Calculated properties

PBEsol predicts that tetragonal lanthanum copper sulfide (La2CuS4) (I4/mmm, no. 139) has a computed E_gap of 0.0 eV.
PBEsol predicts that trigonal indium gold chloride (In2AuCl3) (P-3m1, no. 164) has a computed E_gap of 0.9 eV.
HSE06 predicts that Ba2ZrTiO6 (P4/mmm) (+0.8% uniaxial strain along [001]) has a computed E_gap of 3.6 eV. Measurements on unstrained Ba2ZrTiO6 (alloy, Pm-3m) find a band gap of 3.3 eV (diffuse reflectance).
HSE06@PBE gives InGa4AlP6 (Cm) (+1.5% biaxial strain in the (100) plane, other dimensions held) a computed E_gap of 2.1 eV.